Simulation summary

WC gives LuIn₃O₆ (R3, #146) (remark: doubtful: it includes the strain energy of another functional's geometry) a formation energy of -2.1 eV/atom.
PBE+D3(BJ) gives In8Se5S3 (P3m1) a calculated energy band gap of 0.4 eV.
r2SCAN+D4 gives BiSbSe₃ (R3m, #160) (R3m order with 50% unlike pairs) (remark: doubtful: it includes the strain energy of another functional's geometry) an energy relative to the R3m ordering with 33% unlike pairs of -5.013 meV/atom.
PBE predicts that PdO (P6₃mc, #186) has an average volume per atom of 13 Å³/atom. Experiment gives PdO (P42/mmc) a volume of 12.23 Å³/atom (diffraction).